Calculated properties

| compound | symmetry | system | method | remark | result | lab value |
|---|---|---|---|---|---|---|
| ordered SnSe0.5Te1.5 | Imm2, no. 44 | - | rev-vdW-DF2 | - | density of states N(E) averaged over approximately EF ± 0.4 eV 0.309 states/eV per atom | - |
| magnesium tin nitride MgSnN2 | P3m1, no. 156 | - | PBE+D3(BJ) | - | ΔEf -0.33 eV/atom | - |
| ordered Hf0.5Zr0.5O2 | R-3m, no. 166 | - | r²SCAN | - | cell volume per atom 10.9 Å^3/atom | - |
| ordered MoS0.5Se1.5 | P-6m2, no. 187 | - | PBE+D3(BJ) | - | CBM effective mass 0.67 m_e | - |
| ordered Mg0.5Hg0.5S | R3m, no. 160 | -3% biaxial strain in the (0001) plane | HSE06@PBE | - | calculated bandgap 1.71 eV | - |
| AlCu | P-6m2 | +2% uniaxial strain along [1-100], other dimensions held | r²SCAN | - | calculated bandgap 0.00 eV | unstrained AlCu (C2/m): band gap 0 eV (metallic, no gap) |
| GeSi2N4 | R3m | - | TPSS | - | mh* (harmonic average over directions) 0.864 m_e | - |
| ZrGeO4 | Cmmm | - | PBEsol | - | speed of sound (shear waves, polycrystal) 4.348 km/s; θD from the mean sound velocity 646.5 K | - |
| Mg2CdZn2S5 | Imm2 | - | r²SCAN | - | cell volume per atom 21.9 Å^3/atom | - |
| FeNbO2Se2 | P2/m, no. 10 | spins alternating (100) planes | rev-vdW-DF2 | - | net magnetic moment μ 0.00 μB/atom | - |
| CaO2OsSe | P4/mmm, no. 123 | at 9 GPa | LDA | doubtful | density of states N(E) averaged over approximately EF ± 0.2 eV 0.400 states/eV per atom | - |
| ordered Cs0.5K0.5SnBr3 | P4/mmm, no. 123 | - | SevenNet-l3i5 (machine-learned potential) | - | ΔEf -1.28 eV/atom | - |
| nickel oxide NiO | R-3m, no. 166 | -1.5% uniaxial strain along [11-20] | PBE+U | - | largest atomic spin magnetic moment 1.708 μ_B | unstrained NiO (rhombohedral, R-3m): ordered moment 2 μB (for Ni, neutron diffraction) |
| ordered InGa0.5Al0.5S3 | R3, no. 146 | R3 order with 100% unlike pairs | PBEsol | - | cell volume per atom 19.6 Å^3/atom | - |
| NaIn intermetallic | R-3m, no. 166 | - | PBE+D3(BJ) | - | cell volume per atom 26.4 Å^3/atom | NaIn (Fd-3m): volume 24.63 Å³/atom (diffraction) |
| MgAl2TiO6 | R-3 | - | PBEsol | doubtful | CBM effective mass 2.66 m_e | - |
| GeSiV | Fdd2, no. 43 | - | SevenNet-l3i5 (machine-learned potential) | without LO-TO splitting | maximum zone-center phonon frequency (no LO-TO splitting) 400 1/cm | - |
| cobalt zirconium silicide Co2ZrSi2 | I4/mmm, no. 139 | -2% biaxial strain in the (001) plane | PBEsol | - | length of lattice vector a 3.635 Å; c 9.748 Å; density 6.839 g/cm³; average nearest-neighbour interatomic distance 2.336 Å; minimum first-shell distance around Zr 2.826 Å; maximum distance from Zr to its first-shell neighbors 3.040 Å | - |
| hafnium zirconium aluminum germanide Hf3Zr3AlGe | R-3, no. 148 | - | LDA | doubtful: it includes the strain energy of another functional's geometry | ΔEf -0.28 eV/atom | - |
| GeMoO6Pb | P312, no. 149 | - | PET-MAD-S 1.6 (machine-learned potential) | - | bulk elastic modulus 104 GPa | - |
| manganese chloride MnCl2 | C2/m, no. 12 | -1% biaxial strain in the (001) plane | HSE06 | - | largest atomic spin magnetic moment 4.471 μ_B | - |
| ordered Cd0.5Zn0.5SnO2 | Imm2, no. 44 | - | MACE-MPA-0+D3(BJ) (machine-learned potential) | - | frequency of the lowest Γ-point optical mode (negative values denote imaginary frequencies) -35.90 1/cm | - |
| sodium silver mercury oxide NaAgHgO2 | I4mm, no. 107 | - | MACE-MPA-0 (machine-learned potential) | - | cell volume per atom 16.5 Å^3/atom | - |
| ordered Mg0.25Hg0.25Zn0.5Te | P-4m2, no. 115 | - | MACE-MPA-0 (machine-learned potential) | - | elastic stiffness c44 21.58 GPa; Hill-averaged Poisson ratio 0.319; isotropic aggregate VP 3.277 km/s; speed of sound (shear waves, polycrystal) 1.689 km/s; θD from the mean sound velocity 176.0 K | - |